crystal, symmetry, method, shear modulus of elasticity [GPa], modulus of elasticity in tension [GPa], Poisson's ratio, ρ [g/cc], bulk modulus under hydrostatic loading [GPa], universal anisotropy index A^U, measured
AsP3S2Sc6, C2/m, r2SCAN meta-GGA, 71.0, 173, 0.22, 3.70, 101, 0.30, -
CuCN2, Cmcm, r2SCAN meta-GGA, 24.2, 63.3, 0.31, 3.92, 38.5, 10, -
Cr4CuTe8Zn, F-43m, r2SCAN+rVV10, 23.2, 61.8, 0.34, 6.35, 62.4, 0.00, -
ZnCr2Te4, Fd-3m, r2SCAN+rVV10, 29.3, 75.8, 0.29, 6.19, 60.6, 0.20, -
Ca2InNSn, P4/mmm, r2SCAN meta-GGA, 44.6, 109, 0.22, 5.00, 64.5, 0.40, -
Sr3P4, Fdd2, r2SCAN+rVV10, 30.4, 75.2, 0.24, 3.56, 48.0, 0.05, -
C10H6BrN3S, P-1, r2SCAN+rVV10, 4.5, 12.0, 0.32, 1.90, 10.8, 8.9, -
B2 RhSc, Pm-3m, r2SCAN meta-GGA, 65.0, 171, 0.31, 7.42, 151, 0.08, -
In5PtY, P4/mmm, r2SCAN meta-GGA, 29.2, 77.6, 0.33, 8.72, 76.3, 0.42, -
P2Se, Cm, r2SCAN+rVV10, 11.3, 28.8, 0.27, 3.12, 14.3, 7.4, -
Al3Cu5, Cmmm, r2SCAN meta-GGA, 52.7, 141, 0.34, 6.64, 144, 8.7, -
Cr3Cu2NbS8, P222_1, r2SCAN meta-GGA, 39.9, 105, 0.31, 4.28, 92.6, 0.05, -
AsO2Rb, Pbcm, r2SCAN meta-GGA, 12.3, 30.9, 0.26, 4.01, 18.3, 6.0, -
C7H9NO, Pc, r2SCAN+rVV10, 7.7, 19.3, 0.25, 1.35, 10.6, 4.2, -
Br2Cl5Mg2Rb3, I4/mmm, r2SCAN+rVV10, 13.1, 33.9, 0.30, 3.21, 28.3, 1.4, -
Ga2Ti5V, P-4m2, r2SCAN meta-GGA, 65.2, 166, 0.27, 5.61, 120, 0.05, -
BiCu3Se3, R-3, r2SCAN meta-GGA, 10.3, 28.4, 0.39, 7.18, 42.0, 9.8, -
Al2Cs2O7Sb2, P-3m1, r2SCAN meta-GGA, 24.4, 62.1, 0.27, 4.41, 37.7, 2.5, -
Sc5BSe4, I4/m, r2SCAN meta-GGA, 57.9, 141, 0.22, 4.70, 83.6, 0.22, -
VFe, Pm-3m, r2SCAN meta-GGA, 94.6, 219, 0.16, 7.01, 108, 0.01, "shear modulus = 65.6 GPa (ultrasonic pulse-echo), bulk modulus = 176 GPa (ultrasonic pulse-echo)"
LiMg4O12V3, I-42d, r2SCAN meta-GGA, 55.5, 144, 0.29, 3.37, 112, 0.21, -
Al2Ga7Y3, Cmmm, r2SCAN meta-GGA, 45.5, 114, 0.25, 5.71, 76.4, 0.14, -
Y4NS3, Cmmm, r2SCAN meta-GGA, 69.8, 172, 0.23, 4.94, 106, 0.57, -
MoCrAs2, Pmc21, r2SCAN meta-GGA, 79.3, 192, 0.21, 7.59, 110, 0.63, -